DFT results

SrY$_2$Si$_2$ (P4mm) / SevenNet-0 (machine-learned potential) (remark: doubtful: it relaxed to a cell whose proportions differ from the given one's by over 8%) / volume per atom: 36 A^3/atom
Ta$_3$NbWMo$_3$ (Cmm2), (001) plane strained biaxially by +1% / PET-OMAD-S (machine-learned potential) / volume per atom: 17 A^3/atom
WTeMo$_2$O$_{12}$ (P4) / GGA-PBEsol / volume per atom: 13 A^3/atom
KLaRuO$_4$ (I4mm) / revPBE / volume per atom: 14 A^3/atom
AgAu$_2$Sn (F$\bar{4}$3m) / GGA-PBEsol / volume per atom: 18 A^3/atom
Ag$_2$CuSn (Pmm2), +0.5% [001] uniaxial strain / PET-OMat-S (machine-learned potential) / volume per atom: 18 A^3/atom
In$_2$AlPSb$_2$ (C2/m) / GGA-PBE / volume per atom: 27 A^3/atom
D022 VPd3 (I4/mmm) / MEAM (force field) / volume per atom: 15 A^3/atom [measured: volume 14.34 Å³/atom (diffraction)]